First-principles data

InAl5N3As3 (P3m1, no. 156) by PBE → volume 17.0 Å³/atom
Na2Ag8Te3Se3 (Pmm2, no. 25) by MACE-MPA-0 (machine-learned potential) → volume 25.0 Å³/atom
SrNi2Ge2 (I4/mmm, no. 139) by LDA → volume 16.7 Å³/atom
PbGeSiN4 (Pm, no. 6) by PBEsol → volume 12.8 Å³/atom
WMoN2 (Pmma, no. 51), -1.2% (010) biaxial strain by PET-OMat-S (machine-learned potential) → volume 10.0 Å³/atom
ZrTiO4 (P21/m), at 15 GPa by PBEsol → volume 9.9 Å³/atom
β-tridymite SiO2 (P63/mmc), at 4 GPa by BKS (force field) → volume 16.6 Å³/atom; vs experiment: SiO2 (P63/mmc) at ambient pressure: volume 15.23 Å³/atom (diffraction)
ZnBi2O6 (P4_2/mnm, no. 136) by r2SCAN → volume 12.9 Å³/atom
Al2PAs (P3m1, no. 156), [0001] axis strained uniaxially by -1.6% by GFN1-xTB (tight binding) → volume 21.2 Å³/atom
Ag2ZnO2 (P2_1/c, no. 14), -1% (100) biaxial strain by PBE → volume 14.9 Å³/atom
CrSi2 (P6_422, no. 181), at 3 GPa by PET-OMat-S+D3(BJ) (machine-learned potential) → volume 11.3 Å³/atom; vs experiment: CrSi2 (P6422) at ambient pressure: volume 12.02 Å³/atom (diffraction)
RuMo (Pm-3m, no. 221) by PET-OMat-S (machine-learned potential) → volume 15.1 Å³/atom